1. Y4Mg3Ni2 (P2/m): DFT (r2SCAN) single-crystal elastic constant C46 0.3 GPa
2. monoclinic Mn$_2$CrO$_5$ (P2/c): r²SCAN+U single-crystal elastic constant C46 3.9 GPa
3. tetragonal Mn$_3$Pd$_{12}$Pt (P4/mmm): DFT (r2SCAN) single-crystal elastic constant C11 219 GPa, single-crystal elastic constant C12 150 GPa, single-crystal elastic constant C13 148 GPa, single-crystal elastic constant C33 220 GPa, single-crystal elastic constant C44 85.6 GPa, single-crystal elastic constant C66 91.4 GPa
4. Ho2Ti2O7 (Fd-3m): DFT (r2SCAN) single-crystal elastic constant C11 374 GPa, single-crystal elastic constant C12 128 GPa, single-crystal elastic constant C44 108 GPa; vs lab value: C11 348.4 GPa (single crystal, resonant ultrasound spectroscopy), C12 116.1 GPa (single crystal, resonant ultrasound spectroscopy), C44 97.65 GPa (single crystal, resonant ultrasound spectroscopy)
5. tetragonal Zr$_3$Au$_2$In (P4/mmm): DFT (r2SCAN) single-crystal elastic constant C11 128 GPa, single-crystal elastic constant C12 94.4 GPa, single-crystal elastic constant C13 105 GPa, single-crystal elastic constant C33 181 GPa, single-crystal elastic constant C44 73.0 GPa, single-crystal elastic constant C66 39.0 GPa
6. monoclinic K$_3$Ce(PO$_4$)$_2$ (P2$_1$/m): r²SCAN+U single-crystal elastic constant C44 14.0 GPa, single-crystal elastic constant C55 30.4 GPa, single-crystal elastic constant C66 23.9 GPa, single-crystal elastic constant C15 2.6 GPa, single-crystal elastic constant C25 4.3 GPa, single-crystal elastic constant C35 2.6 GPa
7. orthorhombic Cu$_3$TaSe$_2$S$_2$ (Cmm2): DFT (r2SCAN) single-crystal elastic constant C44 20.2 GPa, single-crystal elastic constant C55 19.8 GPa, single-crystal elastic constant C66 36.2 GPa
8. orthorhombic LaYTe$_6$ (Amm2): r²SCAN+rVV10 single-crystal elastic constant C11 102 GPa, single-crystal elastic constant C12 62.7 GPa, single-crystal elastic constant C13 13.1 GPa, single-crystal elastic constant C22 100 GPa, single-crystal elastic constant C23 13.7 GPa, single-crystal elastic constant C33 57.6 GPa
9. monoclinic C$_{10}$H$_{12}$N$_8$S$_2$Zn (C2/c): r²SCAN+rVV10 single-crystal elastic constant C46 0.8 GPa
10. monoclinic K$_2$MoAs$_2$O$_9$ (P2$_1$/c): DFT (r2SCAN) single-crystal elastic constant C11 59.6 GPa, single-crystal elastic constant C12 11.5 GPa, single-crystal elastic constant C13 34.8 GPa, single-crystal elastic constant C22 52.5 GPa, single-crystal elastic constant C23 20.4 GPa, single-crystal elastic constant C33 127 GPa
11. tetragonal BaMnSi (P4/nmm): r²SCAN+rVV10 single-crystal elastic constant C11 89.4 GPa, single-crystal elastic constant C12 2.2 GPa, single-crystal elastic constant C13 20.7 GPa, single-crystal elastic constant C33 37.6 GPa, single-crystal elastic constant C44 18.8 GPa, single-crystal elastic constant C66 40.1 GPa
12. orthorhombic LaYGe$_2$ (Pmc2$_1$): DFT (r2SCAN) single-crystal elastic constant C11 126 GPa, single-crystal elastic constant C12 34.8 GPa, single-crystal elastic constant C13 57.7 GPa, single-crystal elastic constant C22 142 GPa, single-crystal elastic constant C23 46.0 GPa, single-crystal elastic constant C33 135 GPa
13. tetragonal Cu$_2$Au$_4$Ga (I4/mmm): DFT (r2SCAN) single-crystal elastic constant C11 154 GPa, single-crystal elastic constant C12 129 GPa, single-crystal elastic constant C13 130 GPa, single-crystal elastic constant C33 134 GPa, single-crystal elastic constant C44 56.6 GPa, single-crystal elastic constant C66 43.8 GPa
14. monoclinic In$_4$SnSe$_7$ (Pc): r²SCAN+rVV10 single-crystal elastic constant C46 -0.2 GPa
15. orthorhombic CaNbO$_3$ (Imma): DFT (r2SCAN) single-crystal elastic constant C11 283 GPa, single-crystal elastic constant C12 76.3 GPa, single-crystal elastic constant C13 179 GPa, single-crystal elastic constant C22 347 GPa, single-crystal elastic constant C23 98.5 GPa, single-crystal elastic constant C33 324 GPa
16. Ba8PdPtAu2 (P2/m): DFT (r2SCAN) single-crystal elastic constant C11 24.9 GPa, single-crystal elastic constant C12 12.8 GPa, single-crystal elastic constant C13 18.5 GPa, single-crystal elastic constant C22 32.6 GPa, single-crystal elastic constant C23 17.0 GPa, single-crystal elastic constant C33 25.4 GPa